rSCAN run on Al3W8C (P422, tetragonal) (remark: doubtful: it includes the strain energy of another functional's geometry) finished: formation energy = 0.29 eV per atom
BEEF-vdW run on Mg3LiTlO4 (Cm, monoclinic) finished: formation energy = -2.19 eV per atom
PET-OMat-S (machine-learned potential) run on HgInPSe (R3m) finished: volume = 28.4 Å³ per atom
r2SCAN run on AlGa3In2P6 (Pmm2, orthorhombic) (remark: without LO-TO splitting) finished: highest zone-center phonon = 441 cm⁻¹
HSE06+D3(BJ) run on Sn3SSe3Te2 (P3m1, trigonal) finished: formation energy = -0.33 eV per atom
rVV10 run on F (P63/m) (remark: doubtful: two programs disagree under rVV10) finished: volume = 16.0 Å³ per atom
r2SCAN run on Sc2PBi (P63/mmc), at 2 GPa finished: lowest optical phonon at the zone centre (negative if imaginary) = 60.43 cm⁻¹
BLYP run on ordered Mg0.8Zn0.2Se (R3m, rhombohedral) finished: volume = 27.2 Å³ per atom
MS-PBEl run on ordered Zr0.5Ti0.5Si (P21/m, monoclinic) finished: density of states within about 0.2 eV of the Fermi level = 0.277 states/eV per atom
PBEsol run on C15b Ni5Hf finished: magnetic moment = 0.05 μB per atom
HSE06 run on In5N2PSb2 (Cm, monoclinic) finished: formation energy = 0.12 eV per atom
HISS+SOC run on As4Se5 (P21/m, monoclinic), at the lattice parameters of As4S5 finished: calculated band gap = 1.45 eV
mBEEF run on AlIn4PSb4 (R3m, rhombohedral) finished: density of states within about 0.2 eV of the Fermi level = 0.029 states/eV per atom
r2SCAN run on chalcopyrite CuBSe2, uniaxial [001] strain of -4.5% finished: calculated band gap = 1.44 eV
r2SCAN run on Sn2Cd2HgTe5 (Imm2, orthorhombic) finished: density = 7.266 g/cm³, mean distance to the nearest neighbour = 3.046 Å, lattice constant a = 4.391 Å, lattice constant b = 6.149 Å, lattice constant c = 22.02 Å, mean distance from the Cd site to its 6 nearest neighbours = 3.060 Å
PET-OMAD-S (machine-learned potential) run on SnCdPb2S4 (Pmm2, orthorhombic) (remark: without LO-TO splitting) finished: highest zone-center phonon = 229 cm⁻¹
r2SCAN run on Heusler AlCu2Ti, +0.8% (001) biaxial strain finished: lowest optical phonon at the zone centre (negative if imaginary) = 142.0 cm⁻¹
TM run on Mo2TaZr (Fm-3m, cubic), at the lattice parameters of ZrTaNb2 finished: density of states within about 0.2 eV of the Fermi level = 1.355 states/eV per atom, mean Fermi velocity = 4.558 10⁵ m/s
r2SCAN run on CuAuV3 (I4mm, tetragonal) finished: formation energy = -0.06 eV per atom
BLYP run on SnAuCu (F-43m, cubic) finished: density of states within about 0.2 eV of the Fermi level = 0.341 states/eV per atom, mean Fermi velocity = 12.04 10⁵ m/s
optB88-vdW run on HfSe2Cl2 (P-1, triclinic) (remark: doubtful: it includes the strain energy of another functional's geometry) finished: formation energy = -1.46 eV per atom
MACE-MPA-0 (machine-learned potential) run on Bi3AgO6 (P2/m, monoclinic), at the lattice parameters of CuBi3O6 (remark: without LO-TO splitting) finished: highest zone-center phonon = 545 cm⁻¹
PBEsol run on AlPd3Ca2 (R-3m, rhombohedral) (remark: without LO-TO splitting) finished: highest zone-center phonon = 303 cm⁻¹
PBEsol run on Be2Zn3CdSe2Te4 (C2), +1% uniaxial strain along [100] finished: energy relative to the unstrained cell = 0.383 meV/atom, uniaxial stress, positive in tension = 0.498 GPa
HSE06 run on α-AlAsO4 finished: lattice constant a = 5.107 Å, lattice constant c = 11.33 Å, density = 3.229 g/cm³, mean distance to the nearest neighbour = 1.681 Å, shortest distance from Al to its first shell of neighbours = 1.746 Å, longest distance from Al to its first shell of neighbours = 1.750 Å; vs experimental value: a = 5.028, c = 11.228 Å (low-quartz type, single crystal, 300 K, single-crystal X-ray diffraction), density 3.36 g/cm³ (trigonal, 293 K, X-ray density)
PET-OMAD-S (machine-learned potential) run on ZnPd3 (Pm-3m, cubic), +1.5% (001) biaxial strain, out-of-plane dimension fixed finished: energy relative to the unstrained cell = 6.327 meV/atom, mean in-plane stress, positive in tension = 4.588 GPa
r²SCAN-L run on Al8P4As3Sb (P3m1) finished: hole mass (harmonic mean over directions) = 0.313 m_e
PBEsol run on LaTeSe2O (P4/nmm, tetragonal) finished: density of states within about 0.2 eV of the Fermi level = 0.153 states/eV per atom
PBEsol run on InRhIrTi (I-4m2, tetragonal), +0.5% (001) biaxial strain finished: density of states within about 0.2 eV of the Fermi level = 0.301 states/eV per atom, mean Fermi velocity = 6.186 10⁵ m/s, energy relative to the unstrained cell = 0.543 meV/atom, mean in-plane stress, positive in tension = 1.308 GPa
PBEsol run on Al2NiCu2Zr3Mg (Amm2, orthorhombic) finished: formation energy = -0.39 eV per atom
HSE06 run on Be2CaBa3N4 (Amm2, orthorhombic) finished: mean distance from Ca to its 5 nearest neighbours = 2.752 Å
r²SCAN+D3(BJ)+SOC run on Ga2In2S3Se (R3m, rhombohedral), +2% (0001) biaxial strain, out-of-plane dimension fixed finished: energy relative to the unstrained cell = 7.013 meV/atom, mean in-plane stress, positive in tension = 2.180 GPa